First-principles data

Formula	Space group	System	Theory	Result	experiment
C26H34N4	P-1	at 2 GPa	HSE06+D3	cell parameter a 4.962 Å; lattice parameter b 7.902 Å; c lattice constant 11.96 Å; crystal density 1.454 g/cm³; nearest-neighbor distance averaged over all atoms 1.141 Å; distance from hydrogen to the closest atom in its first coordination shell 1.077 Å	-
Fe6Co2PtNi	P4mm	-	PBEsol	cell parameter a 2.744 Å; c lattice constant 15.33 Å; crystal density 10.16 g/cm³; nearest-neighbor distance averaged over all atoms 2.449 Å	-
LiNbPt2	P4/mmm, tetragonal	-	r²SCAN	cell parameter a 2.878 Å; c lattice constant 6.979 Å; crystal density 14.08 g/cm³; nearest-neighbor distance averaged over all atoms 2.631 Å; distance from lithium to the closest atom in its first coordination shell 2.579 Å; distance from Li to its farthest first-shell neighbor 2.878 Å	-
ZnSc4As4S	R3m, rhombohedral	-	r²SCAN	cell parameter a 4.205 Å; c lattice constant 52.38 Å; crystal density 3.583 g/cm³; nearest-neighbor distance averaged over all atoms 2.542 Å; distance from arsenic to the closest atom in its first coordination shell 2.398 Å; distance from As to its farthest first-shell neighbor 2.658 Å	-
Mn2Au4Cu3	C2/m, monoclinic	-	r²SCAN	cell parameter a 8.643 Å; lattice parameter b 3.950 Å; c lattice constant 8.293 Å; crystal density 13.39 g/cm³; nearest-neighbor distance averaged over all atoms 2.684 Å; angle between the a and c axes of the conventional cell 107.5 °	-
Sn5Te6	R-3m, rhombohedral	-	r2SCAN+rVV10	cell parameter a 4.358 Å; c lattice constant 63.91 Å; crystal density 6.442 g/cm³; nearest-neighbor distance averaged over all atoms 3.034 Å	-
4Hb-tantalum diselenide	-	-	r2SCAN+D3(BJ)	cell parameter a 3.469 Å; c lattice constant 25.22 Å; crystal density 8.563 g/cm³; nearest-neighbor distance averaged over all atoms 2.592 Å; distance from selenium to the closest atom in its first coordination shell 2.589 Å; distance from Se to its farthest first-shell neighbor 2.596 Å	a = 3.46, c = 25.18 Å (4H(b)); TaSe2 (2H, P63/mmc): density = 8.66 g/cm³
TiMoGe	Pnma, orthorhombic	+2% uniaxial strain along [010]	r²SCAN	cell parameter a 6.734 Å; lattice parameter b 3.466 Å; c lattice constant 8.187 Å; crystal density 7.525 g/cm³; nearest-neighbor distance averaged over all atoms 2.574 Å; distance from germanium to the closest atom in its first coordination shell 2.536 Å	-
C6H6BrN	P21/m, monoclinic	at 6 GPa	r2SCAN+D3(BJ)	cell parameter a 5.743 Å; lattice parameter b 5.694 Å; c lattice constant 7.368 Å; crystal density 2.373 g/cm³; nearest-neighbor distance averaged over all atoms 1.195 Å; distance from nitrogen to the closest atom in its first coordination shell 1.303 Å	C6H6BrN (P21/m): a = 6.189, b = 6.614, c = 7.835 Å (single crystal, 120 K, single-crystal X-ray diffraction, on the paper's own axes)
AgTiSnS4	Imma	-1% uniaxial strain along [001]	r²SCAN	cell parameter a 7.282 Å; lattice parameter b 7.685 Å; c lattice constant 10.65 Å; crystal density 4.488 g/cm³; nearest-neighbor distance averaged over all atoms 2.479 Å; distance from silver to the closest atom in its first coordination shell 2.486 Å	-
TiNbW2Al12	Pmmm, orthorhombic	+1.5% uniaxial strain along [100]	r²SCAN	cell parameter a 3.861 Å; lattice parameter b 7.570 Å; c lattice constant 8.382 Å; crystal density 5.641 g/cm³; nearest-neighbor distance averaged over all atoms 2.697 Å; distance from aluminum to the closest atom in its first coordination shell 2.682 Å	-
Fe2Rh8Zn2SnPb3	I4/mmm, tetragonal	-	PBEsol	cell parameter a 5.942 Å; c lattice constant 13.83 Å; crystal density 12.28 g/cm³; nearest-neighbor distance averaged over all atoms 2.703 Å; distance from lead to the closest atom in its first coordination shell 2.728 Å; distance from Pb to its farthest first-shell neighbor 2.971 Å	-
MgIrZn2O6	R3, rhombohedral	at 10 GPa	r²SCAN	cell parameter a 5.100 Å; c lattice constant 13.25 Å; crystal density 7.398 g/cm³; nearest-neighbor distance averaged over all atoms 1.933 Å; distance from iridium to the closest atom in its first coordination shell 1.919 Å; distance from Ir to its farthest first-shell neighbor 1.930 Å	-
InGa4AlP6	Pmm2, orthorhombic	+1% uniaxial strain along [001]	HSE06	cell parameter a 3.895 Å; lattice parameter b 3.897 Å; c lattice constant 16.82 Å; crystal density 3.946 g/cm³; nearest-neighbor distance averaged over all atoms 2.387 Å; distance from phosphorus to the closest atom in its first coordination shell 2.368 Å	-
silica	P212121, orthorhombic	-0.5% biaxial strain in the (001) plane	PBEsol	cell parameter a 7.000 Å; lattice parameter b 7.099 Å; c lattice constant 7.131 Å; crystal density 2.252 g/cm³; nearest-neighbor distance averaged over all atoms 1.620 Å; distance from oxygen to the closest atom in its first coordination shell 1.620 Å	SiO2 (P212121): a = 7.09, b = 7.22, c = 7.3 Å (diffraction, on the paper's own axes); unstrained SiO2 (β-tridymite, P212121): density = 2.239 g/cm³ (428 K)
hexagonal cadmium sulfide	-	-	PBEsol	cell parameter a 4.130 Å; c lattice constant 6.721 Å; crystal density 4.833 g/cm³; nearest-neighbor distance averaged over all atoms 2.525 Å; distance from cadmium to the closest atom in its first coordination shell 2.525 Å; distance from Cd to its farthest first-shell neighbor 2.530 Å	a = 4.13, c = 6.74 Å (wurtzite, 300 K), density = 4.82 g/cm³ (300 K)